{"compound": "GeSi2", "space_group": "Imma", "system": "-2% biaxial strain in the (001) plane", "method": "Tersoff (force field)", "volume [A^3/atom]": 20}
{"compound": "V4WAl", "space_group": "P4/mmm", "method": "PET-OMat-S (machine-learned potential)", "volume [A^3/atom]": 14}
{"compound": "CdSnSe", "space_group": "P3m1", "method": "r2SCAN", "volume [A^3/atom]": 26}
{"compound": "trigonal PSCl", "space_group": "P3m1", "method": "HSE06+D3(BJ)", "volume [A^3/atom]": 19}
{"compound": "1T-HfSe2", "space_group": "P-3m1", "method": "LDA", "volume [A^3/atom]": 23}
{"compound": "tetragonal NbCo₂B₂", "space_group": "I4/mmm", "method": "WC", "volume [A^3/atom]": 10}
{"compound": "tetragonal lithium zinc bromide", "space_group": "P-42m", "method": "PBEsol+U+D3(BJ)-ATM", "volume [A^3/atom]": 25, "measured": "Li2ZnBr4 (Pnma): volume 24.79 Å³/atom (diffraction)"}
{"compound": "PdNiGe", "space_group": "P4/nmm", "system": "-1.5% biaxial strain in the (110) plane", "method": "HSE06", "volume [A^3/atom]": 13}
{"compound": "trigonal AlB₂P₃", "space_group": "P3m1", "method": "PBEsol", "volume [A^3/atom]": 14}
{"compound": "tetragonal NaLiSrSiO₄", "space_group": "I-4", "method": "HISS", "volume [A^3/atom]": 12}
{"compound": "hexagonal Lu₄SnC₂As", "space_group": "P-6m2", "method": "r2SCAN", "volume [A^3/atom]": 20}
{"compound": "Cd3Hg2Se5", "space_group": "I-4m2", "method": "HSE06", "volume [A^3/atom]": 29}